We ran hybrid DFT (HSE06) on a neutral Se self-interstitial (Se_i) in Cd5Hg3S4Se4 (R3m) (48-atom host supercell) and found that its calculated widest DOS gap near the Fermi level E_F is 1.008 eV and its calculated HOMO-LUMO gap is 1.008 eV. We ran PBEsol+D3(BJ) on Ge3PO4F3 (P1) and found that its calculated widest DOS gap near the Fermi level E_F is 4.123 eV and its calculated HOMO-LUMO gap is 4.123 eV. We ran DFT (r2SCAN) on NaAl11N12 (P1) (close dopant pair) and found that its calculated widest DOS gap near the Fermi level E_F is 2.928 eV and its calculated HOMO-LUMO gap is 0.000 eV. When Zr-site K (KZr) in reidite (zirconium(IV) silicate) (I4_1/a) (substituted fraction x = 1/4) is calculated with DSH, the calculated widest DOS gap near the Fermi level E_F is 3.132 eV, the calculated HOMO-LUMO gap is 1.630 eV, the total magnetic moment per cell is 3 μ_B and the largest single-site spin moment (m_max) is 0.495 μ_B. In the lab, undoped ZrSiO4 (phase not stated) shows a band gap of 6.5 eV (approximate). When Mg2GeO4 (Imma) is calculated with DFT (r2SCAN), the calculated widest DOS gap near the Fermi level E_F is 3.805 eV and the calculated HOMO-LUMO gap is 3.805 eV. When Mg2GeO4 (spinel, Fd-3m) is measured, the optical gap is 5.1 eV (film, spectroscopic ellipsometry). When La-site Ti (TiLa) in LaO2 (Immm) (substituted fraction x = 1/10) is calculated with hybrid DFT (HSE06) (remark: doubtful), the calculated widest DOS gap near the Fermi level E_F is 2.422 eV. We ran HSE06+D3(BJ) on WMo3S4Te4 (Cm) and found that its calculated widest DOS gap near the Fermi level E_F is 0.965 eV and its calculated HOMO-LUMO gap is 0.965 eV. We ran hybrid DFT (HSE06) on Sn substituting for In (site 1 of 5) in In5Ga2P5As2 (Cm) (1 in 15) and found that its calculated widest DOS gap near the Fermi level E_F is 0.860 eV and its calculated HOMO-LUMO gap is 0.000 eV. When Cu substituting for Mn in Ca2MnSe3 (Cmcm) (1 in 6) is calculated with AK13, the calculated widest DOS gap near the Fermi level E_F is 2.043 eV and the calculated HOMO-LUMO gap is 0.000 eV. When Mo4S7Te (Cm) is calculated with DD-PBE0, the calculated widest DOS gap near the Fermi level E_F is 0.975 eV and the calculated HOMO-LUMO gap is 0.975 eV. When In substituting for Ca in CaSO4 (I41/a) (1 in 8) is calculated with hybrid DFT (HSE06), the calculated widest DOS gap near the Fermi level E_F is 3.518 eV, the calculated HOMO-LUMO gap is 0.904 eV, the total magnetic moment per cell is 1 μ_B and the largest single-site spin moment (m_max) is 0.427 μ_B. We ran DD-RSH-CAM on As-site Fe (FeAs) (6-fold site) in alpha-diarsenic tritelluride (substituted fraction x = 1/12) (remark: doubtful) and found that its calculated widest DOS gap near the Fermi level E_F is 0.968 eV and its calculated HOMO-LUMO gap is 0.968 eV. Experiment gives undoped As2Te3 (C2/m) a band gap of 1.0 eV (298 K). When sodium manganese orthosilicate (Pc) is calculated with hybrid DFT (HSE06), the calculated widest DOS gap near the Fermi level E_F is 3.522 eV, the calculated HOMO-LUMO gap is 3.522 eV and the largest single-site spin moment (m_max) is 4.238 μ_B. We ran HISS on a neutral La self-interstitial (La_i) in Fr2LaAgBr6 (Fm-3m) (40-atom host supercell) and found that its calculated widest DOS gap near the Fermi level E_F is 3.045 eV, its calculated HOMO-LUMO gap is 0.837 eV, its total magnetic moment per cell is 3 μ_B and its largest single-site spin moment (m_max) is 0.897 μ_B. When a neutral O self-interstitial (O_i) in Sr2Sb2O2S3 (C2/m) (27-atom host supercell) is calculated with DFT (PBEsol), the calculated widest DOS gap near the Fermi level E_F is 1.129 eV and the calculated HOMO-LUMO gap is 1.129 eV. In experiments on undoped Sr2Sb2O2S3 (P21/c), the band gap is 2.44 eV (powder, diffuse reflectance). We ran PBEsol+D3 on MgCdZn2S4 (I-42m) and found that its calculated widest DOS gap near the Fermi level E_F is 2.133 eV and its calculated HOMO-LUMO gap is 2.133 eV.